Simulation summary

Ca6Si2O (space group Fm-3m) | r2SCANh | calculated Eg (direct) 0.945 eV
Cd6S5Se (space group Pmm2) | TASK | calculated Eg (direct) 2.384 eV
ZnCaBr2 (space group R-3m, no. 166), fixed CaHgBr2 cell | HSE | calculated Eg (direct) 3.336 eV
SnSi4O9 (space group C2), on the lattice of SnGe4O9 | HSE | calculated Eg (direct) 5.027 eV
VBi2SbO8 (space group I-4, no. 82) | DD-r2SCANH | calculated Eg (direct) 3.949 eV
Ba4PBiO (space group I4mm, no. 107) | HSE | calculated Eg (direct) 1.151 eV | hole eff. mass (directional harmonic avg.) 0.316 m0
K2CsSb (space group Fm-3m, no. 225) | DD-RSH-CAM | calculated Eg (direct) 1.663 eV; vs expt.: band gap = 1.0 eV (cubic, p-type photocathode)
ordered In0.25Ga0.75N (space group P-4m2, no. 115), +2.25% [100] uniaxial strain, lateral dimensions fixed | vdW-DF-C09 | calculated Eg (direct) 0.717 eV; vs expt.: In0.25Ga0.75N (alloy, wurtzite, P63mc): band gap = 2.71 eV (film, spectroscopic ellipsometry)
ZnCa2O2Br2 (space group C2/m, no. 12) | HSE | calculated Eg (direct) 5.179 eV | hole eff. mass (directional harmonic avg.) 1.150 m0
BeCd2MgSe4 (space group Pm, no. 6) | DD-RSH-CAM | calculated Eg (direct) 2.802 eV
Al2SrC2 (space group P-3m1, no. 164) | sX-LDA | calculated Eg (direct) 1.653 eV | hole eff. mass (directional harmonic avg.) 0.430 m0
SnCaO3 (space group Imma, no. 74) | SCAN | calculated Eg (direct) 3.172 eV
SnCaAgNaS4 (space group I-4, no. 82) | GGA-PBEsol | calculated Eg (direct) 1.532 eV
BiSBr (space group P2_1/m, no. 11), -1.6% (100) biaxial strain | GW (G0W0@PBE) | calculated Eg (direct) 2.701 eV; vs expt.: BiSBr (Pnma): smallest direct gap = 2.25 eV (nanostructure, optical absorption)
ordered Ge0.125Si0.875 (space group I-42m, no. 121) | HSE03 | calculated Eg (direct) 1.096 eV
Ca3BPO3 (space group P63/mmc) | RS-DDH | calculated Eg (direct) 3.805 eV
AlIn6As6Sb (space group R3m, no. 160) | HISS | calculated Eg (direct) 0.163 eV
K2CdO2 (space group I4/mmm) | HSE | calculated Eg (direct) 3.047 eV
TiCl2 (space group R3m, no. 160) | HSE06+D3 | calculated Eg (direct) 1.639 eV
Ca2OTe (space group P4/nmm, no. 129) | SCAN | calculated Eg (direct) 2.280 eV
Sn4SSeTe2 (space group R3m, no. 160), +2.4% (11-20) biaxial strain | revPBE0 (remark: doubtful: the cells may differ in a second way, such as a distortion that only some of them made, so their differences needn't come from the stated change) | calculated Eg (direct) 1.190 eV | energy difference ΔE with respect to the unstrained lattice 5.585 meV per atom
SbN9 (space group R-3, no. 148), P = 6 GPa | r2SCAN+D3(BJ) | calculated Eg (direct) 2.442 eV
AgMgCsS2 (space group Cmme, no. 67) | WC | calculated Eg (direct) 2.301 eV
B5N2P2As (space group R3m, no. 160) | HSEsol | calculated Eg (direct) 1.353 eV | hole eff. mass (directional harmonic avg.) 0.313 m0